Calculations on KNd2CuS4 [Cmcm] with DFT-r2SCAN yield a ρ_calc of 4.36 g/cm³ and an energy relative to the most stable decomposition products of -12 meV atom⁻¹. With r2SCAN+rVV10, we obtain for CdZnMn2Te4 [P-42m] a heat of formation of -0.53 eV/atom. With DFT-r2SCAN, we obtain for Co2CrGe Heusler alloy a net spin moment of 1.00 Bohr magnetons per atom. Calculations on Bi2MgTe4 [C2/m] with r2SCAN+rVV10 yield a G-modulus of 17 GPa and a Young's modulus of elasticity of 43 GPa. Calculations on the (21-31) face of Sr3Ga3Ge2TaO14 [P321] with DFT-r2SCAN yield a γ_surf of 1.22 J/m2. Calculations on ZrNb2N3 [P6_3/mmc] with DFT-r2SCAN yield a ρ_calc of 7.91 g/cm³, an energy relative to the most stable decomposition products of 96 meV atom⁻¹, a cohesion energy of 6.93 eV/atom and an electronic density of states at the Fermi level N(EF) of 0.42 per eV per atom. Calculations on UVO5 [Pbcm] with r2SCAN+U yield a G-modulus of 69 GPa and a Young's modulus of elasticity of 181 GPa. With DFT-r2SCAN, we obtain for MoSb2O8 [P2/c] (element: O) an energy to create one oxygen vacancy on a crystal facet of -0.70 eV. With RPBE, we obtain for the (10-10) face of RhAuSn2 [P-3m1] (slab: large) a DFT-RPBE CO adsorption energy of -0.83 eV. With DFT-r2SCAN, we obtain for Ta15SnGeC14 [P-3m1] a heat of formation of -0.62 eV/atom. With DFT-r2SCAN, we obtain for La2Pd2Se [P-3m1] a B0 of 61 GPa. Calculations on MoN [Cmce] with DFT-r2SCAN yield a ρ_calc of 9.06 g/cm³, a cohesion energy of 5.73 eV/atom and an electronic density of states at the Fermi level N(EF) of 0.32 per eV per atom. Experimentally, MoN (hexagonal) has a density of 9.18 g/cm³ (theoretical (full) density). Calculations on the (010) face of Cu2SiO3 [Amm2] with DFT-r2SCAN (remark: may be polar) yield a γ_surf of 0.95 J/m2. Calculations on the (001) face of Ni3GeSi5 [P4/nmm] with RPA, on RPBE's structures yield an adsorption energy of CO in the random phase approximation of -1.16 eV. With r2SCAN+rVV10, we obtain for NiNb7S16 [P2/m] a volume of 19.1 Å^3/atom. Calculations on the (001) face of Ta3Zn [P4/nmm] with DFT-r2SCAN yield an adsorption energy of intact H2O (r²SCAN) of -0.52 eV. With DFT-r2SCAN, we obtain for TiNi5Pt5ZnAl8 [I-4m2] a ρ_calc of 9.99 g/cm³, a cohesion energy of 5.13 eV/atom and an electronic density of states at the Fermi level N(EF) of 0.46 per eV per atom. Calculations on CoZr2N2Se2 [R-3m] with DFT-r2SCAN yield a heat of formation of -1.39 eV/atom. Calculations on TlAsO4 [Cmcm] with DFT-HSE06 yield a computed energy gap of 2.06 eV. With r2SCAN+rVV10, we obtain for In2IrO6 [P4_2/mnm] a heat of formation of -1.33 eV/atom. With DFT-r2SCAN, we obtain for ZnGa2GeAs4 [I-4] a net spin moment of 0.00 Bohr magnetons per atom. With r2SCAN+U, we obtain for NbVO4 [P2_1/c] a computed smallest direct gap of 1.28 eV. With DFT-r2SCAN, we obtain for CuIn2Sn2 [P4bm] a volume of 23.5 Å^3/atom. Calculations on the (001) face of Pd4Sn [I4/m] with DFT-r2SCAN yield a workfunction of 4.75 eV. Calculations on Ba3CaMgSi2N6 [Cc] with DFT-r2SCAN yield a ρ_calc of 4.72 g/cm³, an energy relative to the most stable decomposition products of 26 meV atom⁻¹ and a cohesion energy of 4.87 eV/atom. With DFT-r2SCAN, we obtain for anhydrous carnotite (KUVO6) a net spin moment of 0.00 Bohr magnetons per atom. Calculations on CoOsO4 [C2/m] with DFT-r2SCAN yield a volume of 9.5 Å^3/atom. With DFT-r2SCAN, we obtain for the (110) face of CoFeN [P4mm] a γ_surf of 1.09 J/m2. With DFT-r2SCAN, we obtain for interstitial He in LuNb4O8 [P-6m2] (remark: in a cell of 13 atoms) a binding energy for single-He insertion of -0.39 eV and an effective volume of one added helium atom of 2.4 Å^3. With DFT-r2SCAN, we obtain for ScTiO3 [Pnma] a net spin moment of 0.20 Bohr magnetons per atom. With DFT-r2SCAN, we obtain for InGaO3 [R3c] a net spin moment of 0.00 Bohr magnetons per atom. Calculations on bixbyite In2O3 [Ia-3] with DFT-r2SCAN yield a B0 of 169 GPa. As measured, In2O3 (Ia-3) has a bulk modulus of 184 GPa (powder, synchrotron XRD in diamond anvil cell at room temperature).